Simulation summary

[r2SCAN+D4] CrB-type scandium monosilicide: mean atomic volume = 17.9 A^3/atom
[vdW-DF-cx] gadolinium aluminate perovskite: second-order elastic constant C33 = 372 GPa, second-order elastic constant C44 = 137 GPa, second-order elastic constant C66 = 151 GPa
[MS2] thulium phosphate (I41/amd, tetragonal): a-axis length = 6.797 Å, c lattice constant = 5.927 Å [expt.: a = 6.829, c = 5.98 Å (xenotime)]
[rev-vdW-DF2] Ba2Cu3O4Cl2 (I4/mmm): a-axis length = 5.532 Å, c lattice constant = 13.891 Å [expt.: a = 5.519, c = 13.834 Å (single crystal, single-crystal X-ray diffraction)]
[r2SCANh] Tm2CdS4 (Fd-3m, cubic): enthalpy of formation = -2.00 eV per atom
[r2SCAN+rVV10] theta-Fe4Al13 (C2/m) (remark: in its own antiferromagnetic order): net magnetization = 0.00 μB per atom
[HSEsol] NaCrSi2O6 pyroxene: second-order elastic constant C33 = 310 GPa, second-order elastic constant C44 = 76.2 GPa, second-order elastic constant C66 = 106 GPa
[rev-vdW-DF2] rock-salt LiBr (Fm-3m): bulk modulus B0 = 28 GPa [expt.: bulk modulus = 23.8 GPa (NaCl structure, 298 K, adiabatic)]
[vdW-DF3-opt2] lanthanum tritelluride (Cmcm, orthorhombic): mean atomic volume = 31.9 A^3/atom
[BEEF-vdW, with its ensemble's spread] AsI3 (R-3): enthalpy of formation = -0.20 eV per atom [expt.: formation enthalpy = -13.6 kcal/mol (298 K)]
[an optimally tuned hybrid with spin-orbit coupling] calcite-type gallium borate, on the r2SCAN structure: calculated band gap = 7.52 eV
[HSE06+D3] Ca2AlNbO6 (P21/c, monoclinic): a-axis length = 5.307 Å, b = 5.372 Å, c lattice constant = 9.206 Å, interaxial angle β = 125.07 deg [expt.: a = 5.377, b = 5.416 Å (295 K, neutron powder diffraction, on the paper's own axes)]
[PBE+D3] B2 ScAu: enthalpy of formation = -0.83 eV per atom [expt.: formation enthalpy = -152 kJ/mol]
[rVV10] calcium hydroxide (P-3m1, trigonal): calculated band gap = 4.01 eV
[AM05] K3Cr2P3S12 (P21/c, monoclinic) (remark: it relaxed far from the starting structure): mean atomic volume = 28.6 A^3/atom [expt.: volume = 25.68 Å³/atom (diffraction)]
[vdW-DF3-opt2] Ti2AlC MAX phase (P63/mmc): rigidity modulus μ of the isotropic aggregate = 117 GPa, Young's modulus (isotropic average) = 275 GPa, isotropic Poisson ratio ν = 0.178, second-order elastic constant C11 = 310 GPa, second-order elastic constant C12 = 63.9 GPa, second-order elastic constant C13 = 64.2 GPa [expt.: shear modulus = 118 GPa (polycrystal, ultrasonic speeds of sound), Young's modulus = 278 GPa (MAX phase, hexagonal), Poisson's ratio = 0.19 (polycrystal, ultrasonic speeds of sound)]
[r2SCAN+D3] potassium cyanide (Pmmn, orthorhombic): a-axis length = 4.152 Å, b = 6.023 Å, c lattice constant = 5.289 Å [expt.: a = 4.187 Å (45 K, time-of-flight neutron powder diffraction, on the paper's own axes)]
[HSE] AgI (F-43m), on the r2SCAN+rVV10 structure (remark: on the structure from r²SCAN+rVV10, of the electrons alone, at long wavelengths): RI = 2.10, birefringence = 0.000 [expt.: refractive index = 2.22 (sphalerite, at 589 nm); AgI (iodyrite, P63mc): size of the birefringence = 0.01 (single crystal, at 589 nm)]
[GGA-PBE] tetrapotassium hexaniobate (Pna21, orthorhombic): calculated minimum direct band gap = 2.84 eV [expt.: band gap = 3.3 eV (layered photocatalyst)]
[PBE+D3] ulexite (NaCaB5O6(OH)6·5H2O): enthalpy of formation = -1.68 eV per atom
[BLYP] Ce3Ga3Ge2O10S3 (P-62c): mean atomic volume = 16.7 A^3/atom
[HSE06+D3] Na2SrGeS4 (R3c, rhombohedral): calculated band gap = 3.95 eV [expt.: band gap = 3.8 eV (powder, optical absorption edge)]
[r²SCAN] antifluorite Mg2Sn (Fm-3m) (remark: of the electrons alone, at long wavelengths): RI = 3.90, birefringence = 0.000 [expt.: refractive index = 4.2 (at 550 nm, approximate value)]
[r2SCAN+D4] tetragonal terbium phosphate: bulk modulus B0 = 158 GPa
[r2SCAN+rVV10] Cr3Si-type V3Ge: mean atomic volume = 13.2 A^3/atom [expt.: volume = 13.55 Å³/atom (diffraction)]
[AM05] orthorhombic beryllium silicon nitride (Pna21, orthorhombic): enthalpy of formation = -1.24 eV per atom
[r2SCAN0] L10 NbIr: bulk modulus B0 = 300 GPa [expt.: bulk modulus = 301 GPa (CuAu type)]
[rVV10] ScAg2 (I4/mmm): a-axis length = 3.577 Å, c lattice constant = 9.008 Å [expt.: a = 3.519, c = 8.992 Å (MoSi2 type)]
[LAK] rock-salt NaBr (Fm-3m): rigidity modulus μ of the isotropic aggregate = 15.4 GPa, Young's modulus (isotropic average) = 38.0 GPa, isotropic Poisson ratio ν = 0.236, second-order elastic constant C11 = 51.7 GPa, second-order elastic constant C12 = 10.1 GPa, second-order elastic constant C13 = 10.1 GPa [expt.: shear modulus = 11.58 GPa (NaCl structure, polycrystal, 298 K, Voigt-Reuss-Hill average of single-crystal constants, from single-crystal elastic constants), Young's modulus = 28 GPa (cubic, 293 K, polycrystalline average calculated from single-crystal elastic data), Poisson's ratio = 0.25 (polycrystal, 298 K), C11 = 40.12 GPa (NaCl structure, single crystal, 298 K, adiabatic, ultrasonic), C12 = 9.7 GPa (rock-salt, single crystal, 293 K)]
[RPBE] BaFeF4 (Cmc21, orthorhombic): optical dielectric constant = 2.59
[optB86b-vdW] rhombohedral praseodymium aluminate: mean atomic volume = 10.8 A^3/atom [expt.: volume = 10.78 Å³/atom (diffraction)]
[LDA] type-I clathrate Ba4Au3Ge20: a-axis length = 10.671 Å [expt.: a = 10.797 Å (clathrate type I, 298 K)]